formula & symmetry & case & experimental value & method & volume [Å³ per atom] \\
\hline
Y3Rh2PdIn3 & P-62m & - & - & PET-OMAD-S (machine-learned potential) & 20.7 \\
cubic LaMg$_2$Sr & Fm-3m & - & - & SOGGA & 32.2 \\
monoclinic AlAs$_6$Ga$_4$In$_3$Sb$_2$ & Pm & - & - & DFT (r2SCAN) & 26.4 \\
TiTaNiCu2 & P4/nmm & -1.2% biaxial strain in the (110) plane & - & PET-OMat-S (machine-learned potential) & 13.7 \\
monoclinic IrLa$_2$NiRu$_2$ & C2/m & - & - & optPBE-vdW & 18.8 \\
monoclinic S$_2$SbSnY$_4$ & P2/m & (010)-plane biaxial strain: -2.4% & - & hybrid DFT (HSE06) & 24.6 \\
cubic BiTe & F-43m & - & BiTe (P-3m1): volume 33.94 Å³/atom (diffraction) & MS1 & 45.5 \\
tetragonal Ru$_8$Si & I4/mmm & under uniaxial strain of -2.4% in the [110] direction & - & DFT (r2SCAN) & 13.4 \\